{"compound": "Y₂MnRu₃Si₄", "space_group": "#21", "method": "r2SCAN+rVV10", "formation energy [eV/atom]": -0.89}
{"compound": "chalcopyrite CuInSe₂", "space_group": "#122", "method": "rev-vdW-DF2", "volume [Å³/atom]": 25.0, "experiment": "volume = 24.24 Å³/atom (diffraction)"}
{"compound": "GaAlBP₃", "space_group": "#156", "system": "biaxially strained by -0.75% in the (0001) plane", "method": "PBEsol on HSE06 bands + spin-orbit coupling", "electron mobility at 300 K (mean over directions) [cm²/(V s)]": 288.3, "electron mobility at 300 K (in the strained plane, on average) [cm²/(V s)]": 244.1, "electron mobility at 300 K (normal to the strained plane) [cm²/(V s)]": 376.6, "hole mobility at 300 K (mean over directions) [cm²/(V s)]": 380.0, "hole mobility at 300 K (in the strained plane, on average) [cm²/(V s)]": 497.7, "hole mobility at 300 K (normal to the strained plane) [cm²/(V s)]": 144.6}
{"compound": "Cu2HgIn2S5", "space_group": "Cm", "method": "PBEsol+D3", "volume [Å³/atom]": 21.3}
{"compound": "WVC₂", "space_group": "#166", "system": "cell parameters taken from WTiC₂", "method": "rev-vdW-DF2", "theoretical band gap [eV]": 0.00}
{"compound": "Ca₂GaSi", "space_group": "#38", "method": "SCAN", "density of states within about 0.2 eV of the Fermi level [states/eV per atom]": 0.279, "mean Fermi velocity [10⁵ m/s]": 4.620}
{"compound": "TaRhNi2", "space_group": "P4/mmm", "method": "MS-PBEl", "density of states within about 0.2 eV of the Fermi level [states/eV per atom]": 0.309, "mean Fermi velocity [10⁵ m/s]": 2.689}
{"compound": "Ti₂TaN₃", "space_group": "#71", "method": "r2SCAN+D3(BJ)-ATM", "volume [Å³/atom]": 9.8}
{"compound": "BaPtO₃", "space_group": "#12", "method": "DFT (r2SCAN)", "density [g/cm³]": 8.201, "mean distance to the nearest neighbour [Å]": 2.173, "lattice constant a [Å]": 10.05, "lattice constant b [Å]": 5.668, "lattice constant c [Å]": 5.547, "β of the conventional cell [°]": 103.0}
{"compound": "A15 Mo₃Sn", "space_group": "#223", "system": "(110)-plane biaxial strain: +1.6%, cell clamped out of plane", "method": "DFT (PBEsol)", "theoretical band gap [eV]": 0.00}
{"compound": "Hf₂NbRh₆Zn₃", "space_group": "#71", "method": "DFT (PBEsol)", "bulk modulus [GPa]": 212}
{"compound": "Pd₅Al", "space_group": "#12", "method": "DFT (r2SCAN)", "density of states within about 0.2 eV of the Fermi level [states/eV per atom]": 0.733}
{"compound": "Ti₃CuB₄", "space_group": "#47", "method": "DFT (PBEsol)", "formation energy [eV/atom]": -0.87}
{"compound": "Sc2GeS", "space_group": "R-3m", "method": "TPSS", "density of states within about 0.2 eV of the Fermi level [states/eV per atom]": 0.284, "mean Fermi velocity [10⁵ m/s]": 4.595}
{"compound": "MgCdZn₂Te₄", "space_group": "#156", "method": "DFT (r2SCAN)", "formation energy [eV/atom]": -0.66}
{"compound": "PtCu₃", "space_group": "#221", "system": "uniaxial strain ε = +1% along [110]", "method": "MEAM (force field)", "remark": "without LO-TO splitting", "highest zone-center phonon frequency [cm-1]": 201}
{"compound": "CdAs₂", "space_group": "#96", "method": "r2SCAN+D3(BJ)", "theoretical smallest direct gap [eV]": 1.178}
{"compound": "Ba2InSi3", "space_group": "Cm", "method": "hybrid DFT (HSE06)", "formation energy [eV/atom]": -0.31}
{"compound": "ZrGeSb", "space_group": "#129", "method": "OFR2", "density of states within about 0.2 eV of the Fermi level [states/eV per atom]": 0.332}
{"compound": "Ga₃AlAsSb₃", "space_group": "#8", "method": "DFT (PBEsol)", "lowest optical phonon at the zone centre (negative if imaginary) [cm⁻¹]": 45.32}
{"compound": "Al₂BiSbTe₄", "space_group": "#10", "system": "under 1 GPa pressure", "method": "DFT (r2SCAN)", "lowest optical phonon at the zone centre (negative if imaginary) [cm⁻¹]": -38.21}
{"compound": "CdIn₂SnO₆", "space_group": "#148", "method": "DFT (LDA)", "volume [Å³/atom]": 12.9}
{"compound": "Ti₂MoNbRu₄", "space_group": "#123", "method": "MACE-MPA-0 (machine-learned potential)", "shear modulus (Hill average) [GPa]": 38.90, "Young's modulus (Hill average) [GPa]": 110.3, "elastic constant C11 [GPa]": 287.2, "elastic constant C12 [GPa]": 167.7, "elastic constant C13 [GPa]": 216.0, "elastic constant C33 [GPa]": 235.7}
{"compound": "NaGaSeTe", "space_group": "#24", "method": "DFT (PBEsol)", "lowest optical phonon at the zone centre (negative if imaginary) [cm⁻¹]": 34.41, "mean electronic relative permittivity": 6.389, "long-wavelength refractive index (mean over directions)": 2.528}